DFT results

Nb2 O15 Pb2 Se4 in C2/c, no. 15 by revPBE+D3 (remark: D3 may have made this false) -> E_f -1.38 eV atom⁻¹
calcite-type FeBO3 by RPBE -> average volume per atom 9.5 Å3/atom; vs experimental value: volume 8.95 Å³/atom (diffraction)
NiCO3 in R-3c, on the r2SCAN+U structure by RPA (remark: from ferromagnetic fcc Ni and O₂ molecules) -> E_f -1.38 eV atom⁻¹; vs experimental value: formation enthalpy -713.5 kJ/mol (powder, 298.15 K, thermodynamic analysis of solubility measurements)
alpha-BeH2 in Ibam by PBEsol -> incompressibility 28 GPa
As1 Fe2 in P4/nmm, no. 129 by PBE+D3, Reuss's bound, as under hydrostatic pressure -> incompressibility 159 GPa; vs experimental value: bulk modulus 168.6 GPa (high-pressure synchrotron X-ray diffraction)
Be4Si2O7(OH)2 in Cmc21 by HSE06 -> C33 237 GPa, C44 94.1 GPa, C66 65.4 GPa
zinc blende CuCl by revTPSS -> zone-center TO phonon frequency 145 cm⁻¹; vs experimental value: zone-centre TO phonon 20.2 meV (zincblende, 4 K)
tetragonal EuVO4 in I41/amd, no. 141 by LDA -> E_f -3.05 eV atom⁻¹
P2 S6 Sn1 in R3, no. 146, after r2SCAN+rVV10 structural relaxation by r2SCAN+rVV10 with independent particles and HSE06's gap, where absorption reaches 1 per μm (remark: by direct transitions alone, 0.25 eV above the indirect gap) -> theoretical optical energy gap 2.41 eV; vs experimental value: band gap 2.3 eV (layered rhombohedral R3, single crystal, UV-Vis-NIR transmission)
P2 S8 Zn3 in P-4n2, no. 118 by rVV10 -> average volume per atom 21.7 Å3/atom; vs experimental value: volume 21.31 Å³/atom (diffraction)
beta-MnB by MS2 -> E_f -0.44 eV atom⁻¹; vs experimental value: formation enthalpy -75.3 kJ/mol, or -0.39 eV/atom (298 K)
wurtzite AlN in P63mc, no. 186 by LAK -> theoretical band gap 5.35 eV; vs experimental value: band gap 6.2 eV (2H, direct)
Ga2 S4 Sr1 in Fddd, no. 70 by BLYP -> theoretical minimum direct band gap 2.69 eV
rock salt RbI, after r2SCAN+rVV10 structural relaxation by HISS -> theoretical minimum direct band gap 5.31 eV; vs experimental value: band gap 6.1 eV (rocksalt)
zinc blende AlP in F-43m, no. 216, based on the r2SCAN crystal structure by G₀W₀@r2SCAN -> theoretical minimum direct band gap 4.46 eV; vs experimental value: smallest direct gap 3.62 eV (zincblende, 298 K)
fluorite-type PbF2 by vdW-DF2 -> zone-center TO phonon frequency 109 cm⁻¹; vs experimental value: zone-centre TO phonon 102 cm⁻¹ (fluorite, infrared-active F1u mode)
Ag1 Ti2 in I4/mmm, no. 139 by vdW-DF2 -> unit-cell parameter a 2.978 angstrom, c-axis lattice parameter 12.493 angstrom; vs experimental value: a = 2.96, c = 11.85 Å (MoSi2 type (C11b), converted to the accepted unit cell)
Ta2NiS5 in Cmcm by B3LYP (remark: it relaxed far from the starting structure) -> theoretical minimum direct band gap 1.25 eV; vs experimental value: band gap 0.3 eV (single crystal, 15 K, electronic Raman scattering)
Ga2 Ru1 in Fddd, no. 70 by r2SCAN0 -> theoretical minimum direct band gap 2.34 eV
V2C in Pbcn by vdW-DF-cx -> v_L 8.48 km s⁻¹, speed of sound (shear) 4.60 km s⁻¹, T_Debye 693 K; vs experimental value: VC0.5 (alloy, orthorhombic, Pbcn): Debye temperature 490 K (calorimetric)
zinc blende BeSe by r2SCAN -> E_f -0.94 eV atom⁻¹
B2 CoAl by PBE+D3 -> average volume per atom 11.2 Å3/atom
Cs2 Cu1 Nb1 Se4 in Fddd, no. 70 by PBE0 -> E_f -1.15 eV atom⁻¹
rutile MnF2 in P42/mnm, no. 136 by r2SCAN (remark: without LO-TO splitting) -> top zone-centre optical mode 476 cm⁻¹; vs experimental value: highest zone-centre phonon 480.5 cm⁻¹ (rutile, antiferromagnetic, 5 K, Raman scattering)
Na2 O7 Ti3 in P21/m, no. 11, based on the r2SCAN crystal structure by PBE0 -> theoretical band gap 5.58 eV; vs experimental value: optical gap 3.7 eV (pristine, undoped, UV-vis diffuse reflectance)
chalcostibite CuSbS2 in Pnma by r2SCAN+D3 -> E_f -0.32 eV atom⁻¹; vs experimental value: formation enthalpy -126.9 kJ/mol (powder, 298 K, EMF with a Cu+ solid electrolyte)
delafossite CuAlO2 in R-3m by r2SCAN+D3 -> average volume per atom 9.8 Å3/atom; vs experimental value: volume 10.04 Å³/atom (diffraction)
chalcopyrite ZnGeP2 by PBE+D3 -> rigidity modulus μ of the isotropic aggregate 50.8 GPa, polycrystalline elastic modulus E 126 GPa, ν_iso 0.244, C11 128 GPa, C12 58.6 GPa, C13 59.9 GPa
CsCl-type RuGa by PBEsol -> unit-cell parameter a 2.990 angstrom; vs experimental value: a = 3.01 Å (CsCl type)
willemite-type Zn2GeO4 by HSE06 -> unit-cell parameter a 14.299 angstrom, c-axis lattice parameter 9.552 angstrom; vs experimental value: a = 14.233, c = 9.526 Å (undoped, XRD Rietveld refinement)
HfAu in P4/nmm by HSE06, corrected for spin-orbit coupling -> E_f -0.58 eV atom⁻¹
kesterite-type Cu2ZnSnS4 by r2SCANh -> theoretical band gap 1.22 eV